First-principles data

Measurements on CuAu (P4/mmm) find a formation enthalpy of -18 kJ/mol (320 K). We ran r²SCAN on CuAu (P6/mmm) and found that its formation energy from the elements is 0.09 eV per atom.